SevenNet-l3i5 (machine-learned potential) predicts that hexagonal zinc telluride in P6₃mc, #186 has a volume of 29.7 Å³/atom. When it is measured, the volume is 27.59 Å³/atom (diffraction).
DFT (PBE) gives a nanosheet of Ge₂PBr an electron effective mass m* of 0.18 m_0.
CHGNet 0.3.0+D3(BJ) (machine-learned potential) predicts that W3MoS8 in P-6m2 (+0.5% uniaxial strain along [1-100]) has a min. optical phonon freq. at Γ (imag. as negative) of 12.16 cm-1.
HSE06@PBE predicts that LuGaO₃ in R3, #146 has a calculated VBM–CBM gap of 5.09 eV.
DFT (PBE) gives CaMgO₂ in R3̄m, #166 ((112̄0) plane strained biaxially by +1%) a hole effective mass (harmonic mean over directions) of 0.897 m_0, an E_strain of 2.020 meV per atom and an average in-plane normal stress (+ tensile, − compressive) of 2.614 GPa.
DFT (PBEsol) gives YIn₃Sc₄N₈ in Pm, #6 ((001) plane strained biaxially by -1.6%) a calculated lowest direct band-gap energy E_dir of 0.844 eV.
DFT (PBE) predicts that ZnMg₂O₃ in P3̄m1, #164 (-1% strain applied along the [0001] axis) has an average lateral strain of 0.206 %.
r2SCAN+D3(BJ) gives strontium oxide in P4/nmm, #129 a ρ of 5.289 g/cc, a mean nearest-neighbour distance of 2.449 Å, a lattice parameter a of 4.407 Å, a unit-cell edge length c of 3.350 Å and a ⟨dNN⟩ (Sr site, 4-fold coordination) of 2.449 Å. In experiments on SrO (rock-salt, Fm-3m), the density is 5.1 g/cm³.
DFT-LDA predicts that a sheet of TiBr3 (+1.5% biaxial strain in its plane) has a maximum site-projected spin moment of 0.841 μB, an E_strain of 2.193 meV per atom and a mean in-plane stress (σxx + σyy)/2 (negative in compression) of 0.611 N/m.
DFT (PBEsol) predicts that zinc-blende ZnSe ((110) plane strained biaxially by -0.75%) (remark: without LO-TO splitting) has an ω_max(Γ) of 215 cm-1. Experiment gives unstrained ZnSe (zinc blende, F-43m) a highest zone-centre phonon of 205 cm⁻¹ (powder, 300 K, Raman scattering).
r2SCAN+rVV10 gives Fe₃Bi₃S₈ in R3̄m, #166 a net spin moment of 0.93 μ_B/atom.
DFT (PBE) gives HgAg₂O₂ in I4/mmm, #139 (remark: without LO-TO splitting) an ω_max(Γ) of 465 cm-1.
RPBE gives cubic elpasolite CLLB a volume of 40.4 Å³/atom.
PET-MAD-S 1.6 (machine-learned potential) predicts that MgSnCd₂O₄ in P4mm, #99 (under 7.5 GPa pressure) has a volume of 13.0 Å³/atom.
PET-OMat-S (machine-learned potential) predicts that Pb₂Ru₃La in P6/mmm, #191 (remark: without LO-TO splitting) has an ω_max(Γ) of 219 cm-1.
r2SCAN meta-GGA gives Pt2Cu3 in P-3m1 (on the lattice of Pt2Al3) (remark: doubtful) a near-Fermi-level density of states (DOS, window half-width ≈ 0.2 eV) of 0.679 states/eV per atom.
DFT (PBEsol) predicts that zinc-blende mercury telluride (remark: without LO-TO splitting) has an ω_max(Γ) of 110 cm-1. When HgTe (zinc blende, F-43m) is measured, the highest zone-centre phonon is 116 cm⁻¹ (film, 1.5 K, resonant Raman scattering).
DFT-LDA predicts that V₂HfWO₈ in Cmmm, #65 has a ρ of 7.744 g/cc, a mean nearest-neighbour distance of 1.946 Å, a lattice parameter a of 6.530 Å, a unit-cell parameter b of 6.581 Å, a unit-cell edge length c of 5.910 Å and a ⟨dNN⟩ (Hf site, 6-fold coordination) of 2.062 Å.
HSE06@PBE predicts that GeSi₇ in P4̄m2, #115 has a calculated lowest direct band-gap energy E_dir of 1.216 eV.
DFT (PBEsol) predicts that ZrHfC₂ in P4/mmm, #123 (-3.6% strain applied along the [001] axis) has a lattice parameter a of 3.301 Å, a unit-cell edge length c of 4.471 Å, a ρ of 10.01 g/cc, a mean nearest-neighbour distance of 2.236 Å, a smallest first-neighbour distance of zirconium of 2.236 Å and a maximum distance from Zr to its first-shell neighbors of 2.334 Å.
DFT (PBEsol) gives Al₄PtPd in R3̄m, #166 (under 7.5 GPa pressure) a near-Fermi-level density of states (DOS, window half-width ≈ 0.2 eV) of 0.382 states/eV per atom.
MACE-MPA-0 (machine-learned potential) predicts that TaSiC₂ in P3m1, #156 ((0001) plane strained biaxially by +1.5%) has a volume of 12.5 Å³/atom.
r2SCAN meta-GGA gives zinc-blende aluminum phosphide in F4̄3m, #216 (sheared by +3.38% between the [110] and [001] axes) (remark: without LO-TO splitting) an ω_max(Γ) of 444 cm-1. When unstrained AlP (F-43m) is measured, the zone-centre TO phonon is 54.6 meV (300 K).
DFT (PBE) predicts that Ga₂AgNaS₄ in C2/m, #12 (under 1 GPa pressure) has a calculated VBM–CBM gap of 0.98 eV.
DFT (PBE) predicts that ScLuSi₂O₇ in C2, #5 has a ⟨dNN⟩ (Sc site, 6-fold coordination) of 2.136 Å.
DFT (PBE) gives NbTaO₅ in Pmm2, #25 (-0.5% strain applied along the [001] axis) a hole effective mass (harmonic mean over directions) of 1.878 m_0, an E_strain of 0.300 meV per atom and a σ (uniaxial, tension positive) of -1.383 GPa.
SevenNet-0 (machine-learned potential) gives Ni₂TaHf₂Si₃ in Cm, #8 (-2.4% biaxial strain in (001), no Poisson relaxation) an E_strain of 23.44 meV per atom and an average in-plane normal stress (+ tensile, − compressive) of -11.31 GPa.
rigid-ion Morse (force field) gives ZrTi₂Ba₃O₉ in Cmmm, #65 ((001) plane strained biaxially by -1.6%) a volume of 13.2 Å³/atom.
DFT (PBEsol) gives Al3NPAs in P3m1 a volume of 17.6 Å³/atom.
DFT (PBEsol) gives Al₂ScYN₄ in Fmmm, #69 a volume of 10.7 Å³/atom.
DFT (PBEsol) predicts that PdSeS in P2₁/c, #14 has a lattice parameter a of 5.670 Å, a unit-cell parameter b of 7.683 Å, a unit-cell edge length c of 5.575 Å, a ρ of 5.947 g/cc, a mean nearest-neighbour distance of 2.278 Å and a conventional unit cell angle β of 90.63 degrees.
r2SCAN meta-GGA gives CuCo in P6̄m2, #187 (+1% strain applied along the [112̄0] axis) a near-Fermi-level density of states (DOS, window half-width ≈ 0.2 eV) of 0.584 states/eV per atom, a mean Fermi velocity ⟨vF⟩ of 4.870 10⁵ m/s, a spin polarization near EF of -53.48 % and a maximum site-projected spin moment of 1.984 μB.